DFT results

DFT-PBE run on ordered HfSTe0.25Se0.75, 2D sheet (remark: doubtful) finished: electron affinity (EA) = 5.04 eV
HSE06@PBE run on trigonal ordered W0.25Mo0.75S0.75Se1.25 (P3m1) finished: computed largest spacing between adjacent energy levels near the Fermi level = 0.832 eV, computed gap between the highest occupied and lowest unoccupied levels = 0.832 eV
DFT-r2SCAN run on rhombohedral Ca2Si3C (R32), neutral Ca-site vacancy (next to 4 C, 6 Ca and 10 Si), 24-atom cell finished: density of states within about 0.4 eV of the Fermi energy = 0.265 states/eV per atom
DFT-r2SCAN run on (100) tetragonal CoNi2Si6 surface (I4/mmm), 7.6 Å film finished: E_vac − E_F = 4.97 eV
DFT-PBE run on 3C-SiC (F-43m), (110) surface, 6.2 Å film, hydrogen-capped finished: computed electronic band gap = 2.46 eV; vs experimental value: bulk SiC (F-43m): band gap = 2.42 eV (2 K)
DFT-r2SCAN run on Pb2HfTiO6 (P4mm) finished: a = 5.653 Å, calculated density = 9.097 g/cm3, mean nearest-neighbor separation = 2.049 Å, mean Ti–neighbor distance (5 nearest neighbors) = 1.934 Å
DFT-PBE run on trigonal Hf3S3Te2Se (P31m), 2D sheet, 2 layers (remark: doubtful) finished: valence band maximum below the vacuum level = 4.83 eV
DFT-r2SCAN run on monoclinic HfTi2NbSi8 (Pm), neutral Si-site vacancy (site 1 of 8), 24-atom cell finished: mean outward relaxation of the nearest neighbours around the defect = -0.071 Å, max. displacement of host atoms = 0.402 Å
DFT-HSE06 run on monoclinic ordered MgBr0.5Cl1.5 (C2/m), 2D sheet, 1 layer finished: electron affinity (EA) = 1.86 eV
DFT-PBEsol run on MnP-type PtGe (Pnma), (100) surface, 11.6 Å film finished: E_vac − E_F = 4.85 eV
DFT-PBEsol run on YSc2N3 (P-3m1), neutral Y vacancy, 36-atom cell (remark: doubtful) finished: density of states within about 0.4 eV of the Fermi energy = 0.298 states/eV per atom
DFT-PBEsol run on orthorhombic CrB4 (Immm), vanadium dopant on a Cr site, 16.7% V finished: density of states within about 0.4 eV of the Fermi energy = 0.169 states/eV per atom
DFT-PBE run on (11-20) rhombohedral AgBiAsI surface (R3m), 12.5 Å film (remark: doubtful: the cells may differ in a second way, such as a distortion that only some of them made, so their differences needn't come from the stated change) finished: electron affinity (EA) = 4.06 eV
rev-vdW-DF2 run on SnSb2Se2Te2 (R3m), Bi substituting for Te (site 2 of 2), 1 in 8 finished: a = 4.211 Å, lattice constant c = 40.82 Å, doped-site bond distance d_avg, averaged over the 3 nearest neighbours = 3.014 Å, change in cell volume per atom = -0.516 %
DFT-PBEsol run on orthorhombic ordered Ge0.25Si0.75O2 (Cmmm), N dopant on an O site (site 3 of 3), 1 in 32 finished: energy of substitution = 4.62 eV
DFT-r2SCAN run on hexagonal NaCuAs (P6_3/mmc), neutral antisite Cu on the As sublattice, 24-atom cell, from the pure elements (remark: doubtful: it includes the strain energy of another functional's geometry) finished: defect formation energy = 2.15 eV